## YPtSb in F-43m
HSE06 hybrid DFT results
calculated E$_{gap}$: 0.79 eV
experimental value: band gap 0.16 eV (high-temperature resistivity)